lanthanum titanium aluminum oxide (LaTiAl2O6) in P-3m1, no. 164 was studied in SevenNet-0 (machine-learned potential), where its lowest zone-center optical phonon frequency (negative if imaginary) equals 95.77 1/cm.
Ge3Si in C2/m, no. 12 (under uniaxial strain of +3% in the [001] direction) was studied in Tersoff (force field), where its lowest zone-center optical phonon frequency (negative if imaginary) equals 110.8 1/cm.
MoWS4 in P-6m2 (-1% biaxial strain in the (0001) plane) was studied in PBE+D3(BJ), where its lowest zone-center optical phonon frequency (negative if imaginary) equals 33.52 1/cm.
Within MACE-MPA-0 (machine-learned potential), indium copper oxide (InCu7O4) in C2/m, no. 12 (under biaxial strain of -1% in the (001) plane) is found to have a lowest zone-center optical phonon frequency (negative if imaginary) of 36.34 1/cm.
AuAlSSe in Cc, no. 9 was studied in PET-MAD-S 1.6+D3(BJ) (machine-learned potential), where its lowest zone-center optical phonon frequency (negative if imaginary) equals 55.95 1/cm.
Within GFN1-xTB (tight binding), w-InN (under biaxial strain of -0.75% in the (11-20) plane) is found to have a lowest zone-center optical phonon frequency (negative if imaginary) of 67.14 1/cm.
Within PET-OMat-S (machine-learned potential), scandium yttrium nitride (ScYN2) in C2/m, no. 12 is found to have a lowest zone-center optical phonon frequency (negative if imaginary) of 107.5 1/cm.
Measurements on GeO2 (P42/mnm) find an electronic permittivity of 4.4 (along c) and a refractive index of 2.016 (crystalline, 6-coordinated Ge, at 589 nm, mean over crystal directions if anisotropic). Within GGA-PBEsol, argutite (GeO2) (initial symmetry Pnnm) is found to have a lowest zone-center optical phonon frequency (negative if imaginary) of 151.3 1/cm, a ⟨ε∞⟩ of 4.404 and a long-wavelength refractive index n∞ averaged over polarisation directions of 2.099.
scandium chromium hydride (ScCrH2) in Pmmm, no. 47 was studied in PET-OMat-S (machine-learned potential), where its lowest zone-center optical phonon frequency (negative if imaginary) equals 161.1 1/cm.
Within PET-MAD-S 1.6 (machine-learned potential), Cu3PAs in Cmme is found to have a lowest zone-center optical phonon frequency (negative if imaginary) of 60.39 1/cm.
Within PET-OMAD-S (machine-learned potential), cadmium zinc sulfide (CdZnS2) in P-4m2, no. 115 (at the lattice parameters of CdZnSe2) is found to have a lowest zone-center optical phonon frequency (negative if imaginary) of 74.83 1/cm.
Within SevenNet-0 (machine-learned potential), hafnium niobium carbide (Hf2NbC3) in P-3m1, no. 164 is found to have a lowest zone-center optical phonon frequency (negative if imaginary) of 103.2 1/cm.